Calculated properties

1. La4Pd3Au (Pmm2, orthorhombic): r2SCAN (remark: metallic, and in good metals electrons carry most of the heat) ratio of bulk modulus to shear modulus 4.28, longitudinal acoustic velocity 3.29 km s⁻¹, transverse sound velocity 1.39 km s⁻¹, mean acoustic wave velocity 1.57 km s⁻¹, Debye temperature θ_D 157 K, minimum lattice thermal conductivity κ_min 0.38 W m⁻¹ K⁻¹
2. Ca2YPt7P3 (I-4m2, tetragonal): r2SCAN (remark: metallic, and in good metals electrons carry most of the heat) ratio of bulk modulus to shear modulus 2.91, longitudinal acoustic velocity 4.37 km s⁻¹, transverse sound velocity 2.12 km s⁻¹, mean acoustic wave velocity 2.38 km s⁻¹, Debye temperature θ_D 273 K, minimum lattice thermal conductivity κ_min 0.71 W m⁻¹ K⁻¹
3. Ag3Au4 (Immm): r2SCAN (remark: metallic, and in good metals electrons carry most of the heat) ratio of bulk modulus to shear modulus 4.66, longitudinal acoustic velocity 3.34 km s⁻¹, transverse sound velocity 1.36 km s⁻¹, mean acoustic wave velocity 1.54 km s⁻¹, Debye temperature θ_D 177 K, minimum lattice thermal conductivity κ_min 0.50 W m⁻¹ K⁻¹
4. Fe6Ge2N (P4/mmm): r2SCAN (remark: metallic, and in good metals electrons carry most of the heat) ratio of bulk modulus to shear modulus 2.38, longitudinal acoustic velocity 5.57 km s⁻¹, transverse sound velocity 2.89 km s⁻¹, mean acoustic wave velocity 3.24 km s⁻¹, Debye temperature θ_D 424 K, minimum lattice thermal conductivity κ_min 1.2 W m⁻¹ K⁻¹
5. Y5Fe2Te2 (Cmcm, orthorhombic): r2SCAN+rVV10 (remark: metallic, and in good metals electrons carry most of the heat) ratio of bulk modulus to shear modulus 1.67, longitudinal acoustic velocity 4.36 km s⁻¹, transverse sound velocity 2.52 km s⁻¹, mean acoustic wave velocity 2.79 km s⁻¹, Debye temperature θ_D 283 K, minimum lattice thermal conductivity κ_min 0.61 W m⁻¹ K⁻¹
6. LaAg3Ti4O12 (Im-3, cubic): r2SCAN (remark: metallic, and in good metals electrons carry most of the heat) ratio of bulk modulus to shear modulus 2.32, longitudinal acoustic velocity 7.24 km s⁻¹, transverse sound velocity 3.79 km s⁻¹, mean acoustic wave velocity 4.24 km s⁻¹, Debye temperature θ_D 564 K, minimum lattice thermal conductivity κ_min 1.6 W m⁻¹ K⁻¹
7. Ba3Ir4Ga4 (I-43m, cubic): r2SCAN (remark: metallic, and in good metals electrons carry most of the heat) ratio of bulk modulus to shear modulus 2.78, longitudinal acoustic velocity 3.80 km s⁻¹, transverse sound velocity 1.88 km s⁻¹, mean acoustic wave velocity 2.11 km s⁻¹, Debye temperature θ_D 223 K, minimum lattice thermal conductivity κ_min 0.53 W m⁻¹ K⁻¹
8. Ca2ZnSb2 (Ibam): r2SCAN+rVV10 ratio of bulk modulus to shear modulus 1.99, longitudinal acoustic velocity 4.09 km s⁻¹, transverse sound velocity 2.24 km s⁻¹, mean acoustic wave velocity 2.50 km s⁻¹, Debye temperature θ_D 246 K, minimum lattice thermal conductivity κ_min 0.52 W m⁻¹ K⁻¹
9. Zr3CoIr2Al3 (P-62m, hexagonal): r2SCAN (remark: metallic, and in good metals electrons carry most of the heat) ratio of bulk modulus to shear modulus 2.64, longitudinal acoustic velocity 5.34 km s⁻¹, transverse sound velocity 2.68 km s⁻¹, mean acoustic wave velocity 3.00 km s⁻¹, Debye temperature θ_D 350 K, minimum lattice thermal conductivity κ_min 0.91 W m⁻¹ K⁻¹
10. Ti4WMn5 (P4/mmm, tetragonal): r2SCAN (remark: metallic, and in good metals electrons carry most of the heat) ratio of bulk modulus to shear modulus 1.79, longitudinal acoustic velocity 5.78 km s⁻¹, transverse sound velocity 3.27 km s⁻¹, mean acoustic wave velocity 3.64 km s⁻¹, Debye temperature θ_D 456 K, minimum lattice thermal conductivity κ_min 1.2 W m⁻¹ K⁻¹
11. YRh3As (I4mm, tetragonal): r2SCAN (remark: metallic, and in good metals electrons carry most of the heat) ratio of bulk modulus to shear modulus 3.08, longitudinal acoustic velocity 5.14 km s⁻¹, transverse sound velocity 2.44 km s⁻¹, mean acoustic wave velocity 2.75 km s⁻¹, Debye temperature θ_D 317 K, minimum lattice thermal conductivity κ_min 0.84 W m⁻¹ K⁻¹
12. Y4SbP2 (Cmcm, orthorhombic): r2SCAN+rVV10 (remark: metallic, and in good metals electrons carry most of the heat) ratio of bulk modulus to shear modulus 1.82, longitudinal acoustic velocity 5.22 km s⁻¹, transverse sound velocity 2.94 km s⁻¹, mean acoustic wave velocity 3.27 km s⁻¹, Debye temperature θ_D 329 K, minimum lattice thermal conductivity κ_min 0.71 W m⁻¹ K⁻¹
13. SrAg2F6 (P21/m, monoclinic): r2SCAN ratio of bulk modulus to shear modulus 1.92, longitudinal acoustic velocity 3.75 km s⁻¹, transverse sound velocity 2.08 km s⁻¹, mean acoustic wave velocity 2.32 km s⁻¹, Debye temperature θ_D 281 K, minimum lattice thermal conductivity κ_min 0.73 W m⁻¹ K⁻¹
14. Ba2Mn2PO3F7 (P21/c, monoclinic): r2SCAN+U ratio of bulk modulus to shear modulus 2.46, longitudinal acoustic velocity 4.47 km s⁻¹, transverse sound velocity 2.29 km s⁻¹, mean acoustic wave velocity 2.57 km s⁻¹, Debye temperature θ_D 311 K, minimum lattice thermal conductivity κ_min 0.83 W m⁻¹ K⁻¹
15. Ca8N5 (F-43m): r2SCAN (remark: metallic, and in good metals electrons carry most of the heat) ratio of bulk modulus to shear modulus 2.24, longitudinal acoustic velocity 6.12 km s⁻¹, transverse sound velocity 3.24 km s⁻¹, mean acoustic wave velocity 3.62 km s⁻¹, Debye temperature θ_D 394 K, minimum lattice thermal conductivity κ_min 0.94 W m⁻¹ K⁻¹
16. V2Au (C2/m, monoclinic): r2SCAN (remark: metallic, and in good metals electrons carry most of the heat) ratio of bulk modulus to shear modulus 2.75, longitudinal acoustic velocity 4.53 km s⁻¹, transverse sound velocity 2.24 km s⁻¹, mean acoustic wave velocity 2.52 km s⁻¹, Debye temperature θ_D 305 K, minimum lattice thermal conductivity κ_min 0.83 W m⁻¹ K⁻¹
17. ordered Ta0.3Nb0.7 (C2/m, monoclinic): r2SCAN (remark: metallic, and in good metals electrons carry most of the heat) ratio of bulk modulus to shear modulus 4.47, longitudinal acoustic velocity 4.66 km s⁻¹, transverse sound velocity 1.93 km s⁻¹, mean acoustic wave velocity 2.19 km s⁻¹, Debye temperature θ_D 248 K, minimum lattice thermal conductivity κ_min 0.69 W m⁻¹ K⁻¹; vs measured: Ta0.3Nb0.7 (alloy, Im-3m): Debye temperature 263 K (calorimetric, low-temperature specific heat)
18. Hf2FeZn (P4/mmm, tetragonal): r2SCAN (remark: metallic, and in good metals electrons carry most of the heat) ratio of bulk modulus to shear modulus 2.12, longitudinal acoustic velocity 4.21 km s⁻¹, transverse sound velocity 2.27 km s⁻¹, mean acoustic wave velocity 2.53 km s⁻¹, Debye temperature θ_D 294 K, minimum lattice thermal conductivity κ_min 0.74 W m⁻¹ K⁻¹
19. LaRhGa4Ge2 (P4/mmm): r2SCAN (remark: metallic, and in good metals electrons carry most of the heat) ratio of bulk modulus to shear modulus 3.05, longitudinal acoustic velocity 4.30 km s⁻¹, transverse sound velocity 2.06 km s⁻¹, mean acoustic wave velocity 2.31 km s⁻¹, Debye temperature θ_D 258 K, minimum lattice thermal conductivity κ_min 0.66 W m⁻¹ K⁻¹
20. ScNb2Fe9 (R-3m, rhombohedral): r2SCAN (remark: metallic, and in good metals electrons carry most of the heat) ratio of bulk modulus to shear modulus 1.75, longitudinal acoustic velocity 6.12 km s⁻¹, transverse sound velocity 3.48 km s⁻¹, mean acoustic wave velocity 3.87 km s⁻¹, Debye temperature θ_D 483 K, minimum lattice thermal conductivity κ_min 1.3 W m⁻¹ K⁻¹
21. Y4Ni2InGe4 (C2/m): r2SCAN (remark: metallic, and in good metals electrons carry most of the heat) ratio of bulk modulus to shear modulus 1.55, longitudinal acoustic velocity 5.14 km s⁻¹, transverse sound velocity 3.03 km s⁻¹, mean acoustic wave velocity 3.35 km s⁻¹, Debye temperature θ_D 369 K, minimum lattice thermal conductivity κ_min 0.85 W m⁻¹ K⁻¹
22. Ru5RhAl6 (Cmmm): r2SCAN (remark: metallic, and in good metals electrons carry most of the heat) ratio of bulk modulus to shear modulus 1.84, longitudinal acoustic velocity 6.88 km s⁻¹, transverse sound velocity 3.86 km s⁻¹, mean acoustic wave velocity 4.30 km s⁻¹, Debye temperature θ_D 541 K, minimum lattice thermal conductivity κ_min 1.5 W m⁻¹ K⁻¹
23. ZrSi2O6 (C2/c, monoclinic): r2SCAN ratio of bulk modulus to shear modulus 1.75, longitudinal acoustic velocity 7.11 km s⁻¹, transverse sound velocity 4.05 km s⁻¹, mean acoustic wave velocity 4.50 km s⁻¹, Debye temperature θ_D 572 K, minimum lattice thermal conductivity κ_min 1.5 W m⁻¹ K⁻¹
24. Cs2B12H12 (Fm-3): r2SCAN ratio of bulk modulus to shear modulus 2.11, longitudinal acoustic velocity 3.03 km s⁻¹, transverse sound velocity 1.63 km s⁻¹, mean acoustic wave velocity 1.82 km s⁻¹, Debye temperature θ_D 226 K, minimum lattice thermal conductivity κ_min 0.61 W m⁻¹ K⁻¹
25. Ba2Pt3AgGa4 (P-4m2, tetragonal): r2SCAN (remark: metallic, and in good metals electrons carry most of the heat) ratio of bulk modulus to shear modulus 4.90, longitudinal acoustic velocity 3.35 km s⁻¹, transverse sound velocity 1.34 km s⁻¹, mean acoustic wave velocity 1.52 km s⁻¹, Debye temperature θ_D 163 K, minimum lattice thermal conductivity κ_min 0.43 W m⁻¹ K⁻¹
26. CsV2OS2 (P4/mmm, tetragonal): r2SCAN (remark: metallic, and in good metals electrons carry most of the heat) ratio of bulk modulus to shear modulus 1.43, longitudinal acoustic velocity 5.14 km s⁻¹, transverse sound velocity 3.09 km s⁻¹, mean acoustic wave velocity 3.42 km s⁻¹, Debye temperature θ_D 376 K, minimum lattice thermal conductivity κ_min 0.86 W m⁻¹ K⁻¹
27. Mn2Zn5 (C2/c, monoclinic): r2SCAN (remark: metallic, and in good metals electrons carry most of the heat) ratio of bulk modulus to shear modulus 2.06, longitudinal acoustic velocity 4.51 km s⁻¹, transverse sound velocity 2.45 km s⁻¹, mean acoustic wave velocity 2.73 km s⁻¹, Debye temperature θ_D 336 K, minimum lattice thermal conductivity κ_min 0.90 W m⁻¹ K⁻¹
28. BaFe2S3 (Pm, monoclinic): r2SCAN ratio of bulk modulus to shear modulus 2.03, longitudinal acoustic velocity 3.97 km s⁻¹, transverse sound velocity 2.16 km s⁻¹, mean acoustic wave velocity 2.41 km s⁻¹, Debye temperature θ_D 255 K, minimum lattice thermal conductivity κ_min 0.58 W m⁻¹ K⁻¹; vs measured: BaFe2S3 (Cmcm): Debye temperature 320 K (powder, from Debye-model fit to temperature dependence of 57Fe centre shift, Mössbauer centre shift)
29. SbAs3 (R-3m): r2SCAN+rVV10 (remark: metallic, and in good metals electrons carry most of the heat) ratio of bulk modulus to shear modulus 1.74, longitudinal acoustic velocity 3.43 km s⁻¹, transverse sound velocity 1.96 km s⁻¹, mean acoustic wave velocity 2.17 km s⁻¹, Debye temperature θ_D 223 K, minimum lattice thermal conductivity κ_min 0.48 W m⁻¹ K⁻¹
30. C20H30MnN16O4S2 (P-1, triclinic): r2SCAN+rVV10 ratio of bulk modulus to shear modulus 3.15, longitudinal acoustic velocity 3.64 km s⁻¹, transverse sound velocity 1.72 km s⁻¹, mean acoustic wave velocity 1.94 km s⁻¹, Debye temperature θ_D 268 K, minimum lattice thermal conductivity κ_min 0.85 W m⁻¹ K⁻¹
31. Ti3Pt5 (Ibam, orthorhombic): r2SCAN (remark: metallic, and in good metals electrons carry most of the heat) ratio of bulk modulus to shear modulus 2.86, longitudinal acoustic velocity 4.63 km s⁻¹, transverse sound velocity 2.26 km s⁻¹, mean acoustic wave velocity 2.54 km s⁻¹, Debye temperature θ_D 304 K, minimum lattice thermal conductivity κ_min 0.82 W m⁻¹ K⁻¹
32. C18H38Cl4CrO4Zn2 (P-1): r2SCAN+rVV10 ratio of bulk modulus to shear modulus 1.78, longitudinal acoustic velocity 3.55 km s⁻¹, transverse sound velocity 2.02 km s⁻¹, mean acoustic wave velocity 2.24 km s⁻¹, Debye temperature θ_D 318 K, minimum lattice thermal conductivity κ_min 0.96 W m⁻¹ K⁻¹